Calculated properties

AgSc2AsSe2 (I-4m2) | optB88-vdW | average volume per atom: 28.3 Å³/atom
tetragonal SrAgSCl (P4/nmm) | DFT (PBEsol) (remark: without LO-TO splitting) | highest phonon wavenumber at q = 0 (without LO–TO splitting): 269 cm-1
Fe2NiGa inverse Heusler alloy | PET-OMat-S (machine-learned potential) (remark: without LO-TO splitting) | highest phonon wavenumber at q = 0 (without LO–TO splitting): 260 cm-1
hexagonal Fe3InSn2 (P6/mmm) | hybrid DFT (HSE06) (remark: not the ground state; doubtful) | ΔE_f: 0.03 eV/atom
monoclinic Ga2NP (Cm) | HSE06+D3(BJ) | average volume per atom: 15.2 Å³/atom
tetragonal Cs2CaH2F2 (I4/mmm), under an applied pressure of 2 GPa | PBE0+SOC | calculated E_g: 5.30 eV
trigonal CoCu2Ag2 (P3m1), under an applied pressure of 16 GPa | DFT (r2SCAN) | unit-cell parameter a: 3.928 Å | cell length c: 5.149 Å | volumetric mass density: 9.696 g/cm3 | average distance from each atom to its closest neighbor: 2.436 Å | mean Ag-site bond distance (CN = 11): 2.696 Å
monoclinic Sb4Te4SeS (P2/m) | r²SCAN+rVV10 | ΔE_f: -0.20 eV/atom
tetragonal CaLi2InS4 (I-42m) | hybrid DFT (HSE06) (remark: doubtful: the cell is unstable against strain in DFT) | C11: 78.03 GPa | C12: 51.04 GPa | C13: 28.07 GPa | C33: 29.88 GPa | C44: -3.16 GPa
orthorhombic TiTa2C2 (Immm) | hybrid DFT (HSE06) | ΔE_f: -0.79 eV/atom
orthorhombic Ga2S2Se (Imm2) | DFT (r2SCAN) | ΔE_f: -0.77 eV/atom
Sr2CN2F2 (P-3m1) | HISS | calculated E_g: 5.59 eV
hexagonal LuAgO2 (P63/mmc) | hybrid DFT (HSE06) | calculated E_g (direct): 3.985 eV
tetragonal LiCuAl2S4 (I-4) | DFT (PBEsol) | average volume per atom: 18.7 Å³/atom
cubic V2WMo (Fm-3m) | DFT (r2SCAN) (remark: without LO-TO splitting) | highest phonon wavenumber at q = 0 (without LO–TO splitting): 292 cm-1
Ge2SnS3Se3 (P3m1) | rVV10 (remark: without LO-TO splitting) | highest phonon wavenumber at q = 0 (without LO–TO splitting): 333 cm-1
orthorhombic TiRhPdCu (Pmmm), keeping the ZrRhPdCu lattice | DFT (PBEsol) | electron-phonon coupling strength λ: 0.129 | electronic mean free path at room temperature: 18.13 nm
K2LiYI6 (Fm-3m) | hybrid DFT (HSE06) | calculated E_g (direct): 4.016 eV
tetragonal MnFe2Ni (I4/mmm), -1% biaxial strain parallel to (001) | PET-OMat-S (machine-learned potential) (remark: without LO-TO splitting) | highest phonon wavenumber at q = 0 (without LO–TO splitting): 269 cm-1
Ca2MgSe3 (P-3m1) | DFT-LDA | CBM effective mass: 0.39 m0
tetragonal YAlO2S (P4mm) | DFT (PBEsol) | lowest zone-center optical phonon frequency (negative if imaginary): 205.1 cm-1 | ε_∞ (isotropic average): 4.668 | directionally averaged lattice thermal conductivity κ_L at room temperature: 25.09 W/(m K) | κ_L (⊥ c, 300 K): 27.91 W/(m K) | c-axis κ_lat at room temperature: 19.46 W/(m K) | mean phonon thermal conductivity κ_ph at room temperature, excluding phonon-isotope scattering: 25.23 W/(m K)
tetragonal Mg2NbPd3 (P4/mmm) | MACE-MPA-0 (machine-learned potential) | ΔE_f: -0.57 eV/atom
tetragonal MgZr2Au (P4mm) | DFT (PBEsol) | electronic density of states near the Fermi level (within about 0.2 eV): 0.630 states/eV per atom | average v_F: 3.814 10⁵ m/s | G_VRH: 37.62 GPa | Young's modulus (Voigt–Reuss–Hill average): 98.16 GPa | C11: 127.2 GPa | C12: 40.72 GPa
tetragonal MoWS6 (P4cc) | DFT-LDA | CBM effective mass: 0.38 m0
In4AlPSb4 (R3m) | PET-OMat-S (machine-learned potential) | lowest zone-center optical phonon frequency (negative if imaginary): 25.32 cm-1
CuSnSb2 (Cmmm) | DFT (r2SCAN) | electronic density of states near the Fermi level (within about 0.2 eV): 0.483 states/eV per atom
cubic inverse perovskite Sr3SiO | MACE-MPA-0 (machine-learned potential) | average volume per atom: 25.7 Å³/atom [experimental value: Sr3SiO (Pnma): volume 25.54 Å³/atom (diffraction)]
LiAgSc2S4 (I-4) | AM05 | direction-averaged hole mass m_h (harmonic mean): 2.079 m0
NiAl2 (Cmmm) | PBEsol+DMFT | largest long-lived d-shell local moment in the paramagnetic state: 0.043 μ_B | largest instantaneous d-shell magnetic moment: 0.967 μ_B | effective mass enhancement: 1.111
rhombohedral BaPdAg2 (R-3m) | BEEF-vdW | average volume per atom: 27.4 Å³/atom
fluorite-type PtSn2, +2% biaxial strain parallel to (111) | optB86b-vdW | lowest zone-center optical phonon frequency (negative if imaginary): 114.0 cm-1
Mg2Sc4Pd3Zn3 (Imm2) | hybrid DFT (HSE06) (remark: doubtful: it includes the strain energy of another functional's geometry) | excess enthalpy over a mechanical mixture of Fm-3m Sc2PdZn and Fm-3m Mg2PdZn: -11.15 meV per atom